- BaZrO2Se in P4/mmm: DFT (PBEsol) cell volume per atom 19.3 Å3/atom
- breithauptite (NiSb): rSCAN cell volume per atom 17.1 Å3/atom; vs experimental value: volume 17.22 Å³/atom (diffraction)
- Nb₂VN₃ in P-6m2, (0001) biaxial strain, ε = +2.4%: CHGNet 0.3.0 (machine-learned potential) cell volume per atom 10.6 Å3/atom
- PbSnSTe in P4/mmm, external pressure of 2 GPa: DFT (PBE) cell volume per atom 29.4 Å3/atom
- TiRu2Al in P4/mmm: r2SCAN meta-GGA cell volume per atom 13.9 Å3/atom
- CuAg in Pm-3m: DFT (PBEsol) cell volume per atom 14.0 Å3/atom
- TaNbRu₆ in P4/mmm, -0.75% uniaxial deformation along [100]: r2SCAN meta-GGA cell volume per atom 14.5 Å3/atom
- NbCr2RuCN in Pm: DFT (PBE) cell volume per atom 11.2 Å3/atom
- CoNi₂Si₆ in Immm: r2SCAN meta-GGA cell volume per atom 12.7 Å3/atom
- Ge₅Sn in I-4m2: r2SCAN meta-GGA cell volume per atom 24.8 Å3/atom
- zinc-blende CdTe, -2.4% uniaxial deformation along [110]: bond-order (force field) cell volume per atom 33.8 Å3/atom; vs experimental value: unstrained CdTe (F-43m): volume 34.01 Å³/atom (diffraction)
- hexagonal NbB₂: DFT (PBEsol) cell volume per atom 9.1 Å3/atom
- Ni₄GeSi₃ in R3, (0001) biaxial strain, ε = -0.5%: DFT (PBE) cell volume per atom 11.9 Å3/atom
- GaAl₂As₂P in Cm: DFT (PBE) cell volume per atom 22.6 Å3/atom
- LiBi₈InTe₁₄ in P2/m, -3% uniaxial deformation along [010]: PET-OMat-S+D3(BJ) (machine-learned potential) cell volume per atom 31.9 Å3/atom
- TiSnSe₄ in P3m1, +2.25% uniaxial deformation along [0001]: PET-MAD-S 1.6+D3(BJ) (machine-learned potential) cell volume per atom 24.8 Å3/atom
- Ti₆AlSiC₄ in P-6m2, -1% uniaxial deformation along [11-20]: PET-OMAD-S (machine-learned potential) cell volume per atom 12.0 Å3/atom
- SnZnO2 in Pm: PET-OMat-S+D3(BJ) (machine-learned potential) cell volume per atom 14.9 Å3/atom
- PbHf₃Se₈ in Cmmm: SevenNet-l3i5 (machine-learned potential) cell volume per atom 28.2 Å3/atom
- Ba₂HfZrO₆ in P4/mmm, +1.5% uniaxial deformation along [100]: DFT (PBE) cell volume per atom 15.1 Å3/atom
- ZrHfO4 in P-4m2, at 3 GPa: DFT (PBE) cell volume per atom 11.2 Å3/atom
- CsB₃C₅ in Amm2: DFT (PBEsol) cell volume per atom 15.7 Å3/atom
- CoAl3 in P4/mmm, +1.6% biaxial strain in the (001) plane: PET-OMat-S (machine-learned potential) cell volume per atom 14.5 Å3/atom
- LiBiCl6 in R-3: DFT (PBEsol) cell volume per atom 24.3 Å3/atom
- CoRu₂Si₆ in P-3m1: SevenNet-l3i5 (machine-learned potential) cell volume per atom 14.1 Å3/atom
- PtIrSi in F-43m: MACE-MPA-0 (machine-learned potential) cell volume per atom 17.0 Å3/atom
- Ba₃ZrTi₂O₉ in Amm2: MACE-MPA-0+D3(BJ) (machine-learned potential) cell volume per atom 13.7 Å3/atom
- WP in P-6m2, -2% uniaxial strain along [11-20]: rVV10 cell volume per atom 14.9 Å3/atom; vs experimental value: unstrained WP (Pnma): volume 14.39 Å³/atom (diffraction)
- CsCu₂Br₃ in Cmcm, external pressure of 2 GPa: vdW-DF2 cell volume per atom 29.7 Å3/atom; vs experimental value: CsCu2Br3 (Cmcm) at ambient pressure: volume 29.52 Å³/atom (diffraction)
- MgCdTi₂O₆ in R3, +1.2% uniaxial deformation along [1-100]: SevenNet-l3i5 (machine-learned potential) cell volume per atom 11.4 Å3/atom
- CuCd4As3 in P-6m2: PET-OMat-S (machine-learned potential) cell volume per atom 23.0 Å3/atom
- zinc-blende CdSe: revPBE+D3(BJ) cell volume per atom 28.4 Å3/atom; vs experimental value: CdSe (P63mc): volume 28.05 Å³/atom (diffraction)